First-principles data

compound	space group	system	theory	remark	ionisation energy [eV]	measured
monoclinic In2GaAl3P3As3 (010) surface	Cm	6.1 Å thick	PBEsol	-	5.23	-
orthorhombic MgCl2	Pmma	two-dimensional structure, 3 monolayers	HSE06	-	8.55	-
trigonal Te	P3121	(0001) surface, 17.9 Å film	PBE+D3(BJ)	doubtful	5.23	Te (P3121): ionisation energy 4.9 eV (sum of gap and electron affinity)
Cu2InAlO4	P-3m1	(10-10) surface, 8.0 Å film	PBEsol	-	4.92	-
LiNbO3	-	(0001) film, about 9 Å thick, with Na for the outermost Li	HSE06@PBE	-	6.02	-
orthorhombic CdHgZnS3 (010) surface	Imm2	5.9 Å thick	LDA	-	5.80	-
cubic CaMgGe (110) surface	F-43m	9.6 Å thick	PBE	-	3.62	-
rhombohedral BeSnAs2 (11-20) surface	R3m	8.0 Å thick	SCAN	-	5.11	-
MgHf2O5	Cmcm	(001) surface, 5.2 Å film	PBE	-	5.50	-
orthorhombic SnO2 (010) surface	Pbca	14.5 Å thick	PBE+D3	-	8.23	SnO2 (P42/mnm): ionisation energy 7.9 eV (valence band maximum relative to vacuum)
AlGa5Te3Se3	-	two-dimensional structure	PBEsol+D3(BJ)	doubtful	5.04	-
chalcopyrite CuInSe2 (110) surface	-	6.1 Å thick	HSE06	-	5.83	CuInSe2 (I-42d): ionisation energy 5.65 eV (single crystal, (011) face, photoelectron spectroscopy)
delta-GaSe	P63mc	sheet, 2 layers	r²SCAN+D3(BJ)	-	5.71	GaSe (P-6m2): ionisation energy 5.4 eV (ultraviolet photoemission in ultrahigh vacuum)
rocksalt LiH (110) surface	-	5.6 Å thick	PBE	-	4.32	-
rocksalt RbCl (001) surface	Fm-3m	19.6 Å thick	PBEsol	-	6.05	-
Ge2PBr	-	I incorporated on the Br sublattice in a sheet, on 1 of 8 sublattice sites	HSE06@PBE	doubtful	5.63	-
orthorhombic Li2PdO2 (010) surface	Immm	7.6 Å thick	r2SCAN	-	4.22	-
monoclinic InGa5P6 (010) surface	Cm	17.5 Å thick	r2SCAN	-	5.54	-
trigonal Cd2AsCl (11-20) surface	P3m1	8.8 Å thick	PBE+D3	-	5.11	-
tetragonal ordered AlP0.5As0.5 (100) surface	P-4m2	6.0 Å thick	HSE06	-	5.93	-
α-PbO	-	two-dimensional structure, 5 monolayers	PBEsol	-	4.04	-
monoclinic ordered Hf0.5Zr0.5O2 (100) surface	P2_1	15.3 Å thick	r2SCAN	-	7.53	-
MgSnAs2	-	thin film exposing the (11-20) face, around 9 Å in thickness, indices relative to the ordered structure's axes, outermost As exchanged for Sb	HSE06	-	5.37	-
ferroelectric NaNO2 (010) surface	-	5.4 Å thick	MS2	-	6.71	-